Calculated properties

rhombohedral KNaO6Pa2 (R3) by r2SCAN → average volume per atom 15.7 Å³ per atom
CsNa4Br5 (C2/m) by r²SCAN+rVV10 → average volume per atom 30.3 Å³ per atom
NaZn2BO4 (I-42m) by r2SCAN → average volume per atom 10.0 Å³ per atom
monoclinic Br2Cl4K2Pu (C2/m) by r²SCAN+U → average volume per atom 32.8 Å³ per atom
tetragonal AlTi3Zn2 (P4/mmm) by r2SCAN → average volume per atom 15.6 Å³ per atom
triclinic C15H10O2 (P-1) by r²SCAN+rVV10 → average volume per atom 9.3 Å³ per atom [measured: volume 9.78 Å³/atom (296 K, diffraction)]
monoclinic CsP2S3ScSe4 (C2) by r²SCAN+rVV10 → average volume per atom 27.6 Å³ per atom
K3Pr2PmO6 (C2/m) by r2SCAN → average volume per atom 17.9 Å³ per atom
rhombohedral AgAl2Au4Mn (R-3m) by r2SCAN → average volume per atom 16.4 Å³ per atom
cubic BaCaO6SnZr (F-43m) by r2SCAN → average volume per atom 13.9 Å³ per atom
Ca4SbTe2I (I4/mmm) by r²SCAN+rVV10 → average volume per atom 32.5 Å³ per atom
monoclinic F8Pd2Tl (C2/c) by r2SCAN → average volume per atom 15.5 Å³ per atom